First-principles data

We ran phonons alone in r2SCAN, at 300 K on La₃GaO (#221) and found that its conduction-electron mean free path at 300 K calculated with r2SCAN plus any correction for spin-orbit interaction is 6.3 nm and its ρph(300 K) is 29.34 micro-ohm cm.
When Rb₂HfTe₃O₁₂ (#166) is calculated with DFT-r2SCAN, the formation enthalpy is -1.78 eV/atom.
We ran DFT-HSE06 on Ho₃GaS₆ (#36) (remark: 4f levels left out) and found that its calculated direct gap Eg^dir is 3.06 eV and its calculated band gap with SOC is 3.01 eV. As measured, Ho3GaS6 (Cmc21) has a band gap of 3.03 eV (powder, optical absorption edge).
We ran strained cells' stresses (r2SCAN) on SrBiO₃ (#14) and found that its P-wave modulus M as provided to AMSET is 196 GPa.
When Ba₄AlSi₃ (#25) is calculated with DFT-r2SCAN (remark: the magnetic order is undecided), the magnetization M is 0.09 μB/atom.
We ran r2SCAN+rVV10 on the BaLa₂O₄(001) surface (#62) and found that its ionization energy is 4.62 eV.
When Mg₂CdZnSe₄ (#121) is calculated with an independent-particle absorption spectrum (r2SCAN+rVV10, shifted to G0W0's gap), the calculated blueshift of the optical absorption onset from the electronic band gap is 0.02 eV.
When Mg₄VO₅ (#87) (temperature: 300, grain: 20, mass of: V, mass: 24.3) is calculated with Boltzmann equation in r2SCAN+U, with V's mass set to 24.3 (remark: without scattering by spins), the lattice thermal conductivity along the b axis at 300 K (BTE, r2SCAN+U) with the atomic mass of one element modified is 39.17 W/m·K, the r²SCAN+U Boltzmann transport lattice thermal conductivity κ_lat along c at 300 K with one element assigned a different mass is 37.87 W/m·K and the directionally averaged κL (300 K, 20 nm grains, r²SCAN+U phonon BTE, one element's mass modified) is 12.94 W/m·K.
When Tb₃Ag₃Ga₈ (#71) is calculated with DFT-r2SCAN, the bulk modulus is 90 GPa.
When Ba3ZnO4 (R-3c) is calculated with r2SCAN+rVV10, the density is 6.12 g cm⁻³, the formation energy with respect to competing phases is 29 meV/atom and the cohesive energy is 5.04 eV/atom.
We ran HSE06, on the structure from r2SCAN, of the electrons alone, at long wavelengths on Gd₂Mo₃O₁₂ (#15) and found that its birefringence Δn calculated with HSE06 is 0.049 and its HSE06 refractive index is 1.970. As measured, Gd2Mo3O12 (orthorhombic, class mm2, Pba2) has a refractive index of 1.848 (single crystal, at 633 nm, in the basal plane, 300 K).
When the (201) surface of Ba5Te3I3 (C2/m) is calculated with DFT-r2SCAN, the specific surface energy is 0.27 J m⁻².
We ran DFT-HSE06 on rutile TiO₂ (#136) and found that its calculated bandgap is 3.39 eV. Experiment gives it a band gap of 3.0 eV (rutile, bulk).
We ran DFT-HSE06 on Ag2FeSiSe4 (Pmn21) and found that its calculated bandgap is 2.03 eV.
When Hf₃Tc₂In (#123) is calculated with DFT-r2SCAN, the density is 12.50 g cm⁻³, the formation energy with respect to competing phases is -26 meV/atom and the density of states at the Fermi level is 0.45 per eV per atom.
We ran r2SCAN, from the Fermi surface on ScRh₂Sn₂ (#59) and found that its mean intraband plasma frequency is 3.80 eV.
When Ta₅Ge₃B (#193) is calculated with DFT-r2SCAN, the plasma frequency anisotropy ωp,mid/ωp,max along the principal axes is 0.79, the solar absorptance of a flat surface is 41 %, the T_vis (daylight, 200 nm thick film) is 0.00 %, the plasmonic quality factor −ε1/ε2 at 555 nm is 0.00, the reflectance (555 nm) is 53 % and the reflectance difference between polarizations at 555 nm is 2 points.
We ran r2SCAN+U on Sr2ZnTeO6 (I4/m) and found that its V/N is 12.6 A^3/atom.
We ran DFT-r2SCAN on the (310) surface of CsRh4Sb12 (Im-3) and found that its specific surface energy is 0.78 J m⁻².
We ran DFT-r2SCAN on β-Sr₂SiO₄ and found that its lattice thermal conductivity along the most conductive direction at 300 K (BTE, r2SCAN) is 2.35 W/m·K.
When HfSnS3 (Pnma) is calculated with full matrix elements in PBEsol, on HSE06's bands, the hole mobility μh (full matrix elements) is 44 cm² V⁻¹ s⁻¹.
When CdGeAsP (#24) is calculated with DFT-HSE06, the κph(300 K) along a from HSE06 Boltzmann transport calculations is 9.39 W/m·K, the lattice thermal conductivity along the b axis at 300 K from the Boltzmann transport equation with HSE06 is 9.72 W/m·K, the phonon thermal conductivity along c at 300 K from Boltzmann transport calculations with the HSE06 hybrid functional is 8.78 W/m·K, the phonon MFP at 50% of cumulative κL at 300 K from the HSE06 Boltzmann transport equation is 287.1 nm, the mean phonon thermal conductivity κph at 300 K for isotopically pure material (Boltzmann transport, HSE06) is 9.48 W/m·K and the HSE06-BTE ratio of four-phonon to total scattering for heat-conducting modes at T = 300 K is 10.9 %.
We ran DFT-HSE06 on Mg2ZnTe3 (Cc) and found that its calculated direct gap Eg^dir is 2.85 eV, its calculated band gap with SOC is 2.56 eV, its density is 4.28 g cm⁻³ and its formation energy with respect to competing phases is 11 meV/atom.
We ran DFT-r2SCAN on Sc₂WO₆ (#150) and found that its V/N is 11.7 A^3/atom.
We ran DFT-HSE06 on Mg₄HgSe₅ (#160) and found that its lattice thermal conductivity along the most conductive direction at 300 K from the Boltzmann transport equation with HSE06 is 6.48 W/m·K.
When the Co₂₁In₂B₆(100) surface (#225) is calculated with DFT-r2SCAN, the specific surface energy is 2.18 J m⁻².
We ran DFT-HSE06 on M-YTaO₄ (#15) and found that its calculated direct gap Eg^dir is 5.92 eV, its calculated band gap with SOC is 5.74 eV, its density is 7.56 g cm⁻³ and its formation energy with respect to competing phases is 6 meV/atom. Experiment gives it an optical gap of 5.0 eV (single crystal, absorption edge from Tauc plots of polarized transmittance). Experiment gives YTaO4 (phase not stated) a density of 7.5 g/cm³ (Nb-activated phosphor).
We ran DFT-r2SCAN on HfTi5C4 (C2/m) and found that its plasma frequency anisotropy ωp,mid/ωp,max along the principal axes is 0.67, its solar absorptance of a flat surface is 49 %, its T_vis (daylight, 10 nm thick film) is 31 %, its plasmonic quality factor −ε1/ε2 at 633 nm is 0.00, its reflectance (633 nm) is 45 % and its reflectance difference between polarizations at 633 nm is 11 points.
We ran DFT-r2SCAN on CaZrAs2 (R-3m) and found that its r2SCAN resistivity of a square wire of width 8 nm at 300 K, including any spin-orbit correction is 113.4 micro-ohm cm, its Drude momentum relaxation time of electrons at 300 K in r2SCAN, with any spin-orbit coupling correction included is 22.3 fs, its Ziman resistivity ρe-ph at T = 77 K is 7.06 micro-ohm cm, its plasma frequency (r2SCAN, with any SOC correction) is 2.11 eV, its relative increase in electron-phonon resistivity with temperature at 300 K in r²SCAN (spin-orbit correction included, if any) is 0.365 % per K and its ρ_max/ρ_min over directions (r2SCAN, SOC-corrected where applicable) is 1.36.
When Y₂CoAl₈ (#123) (wavelength: 633, thickness: 10) is calculated with r2SCAN, for the best-conducting or the mean polarisation (remark: above a zero of ε1 at 1.05 eV that is too damped to count), the lowest plasmon energy for the electric field along the most conductive direction or averaged over directions is 15.51 eV.
We ran Boltzmann equation in r2SCAN+rVV10 on In₃GaSb₄ (#121) and found that its fraction of the phonon thermal conductivity carried by interband tunneling at 300 K (r2SCAN BTE) is 0.75 %, its max-to-min anisotropy ratio of the phonon thermal conductivity at 300 K from r²SCAN BTE calculations is 1.10, its smallest principal value of the lattice thermal conductivity tensor at 300 K from the Boltzmann transport equation with r²SCAN is 10.84 W/m·K, its mean relative spectral width of the phonon modes at 300 K from Boltzmann transport theory at the r²SCAN level is 0.90 % and its average κ_lat (r2SCAN+vdW, 300 K) is 11.6 W/m·K.
We ran r2SCAN+rVV10 on the MgCdBe₂Se₄(102) surface (#121) and found that its specific surface energy is 0.53 J m⁻².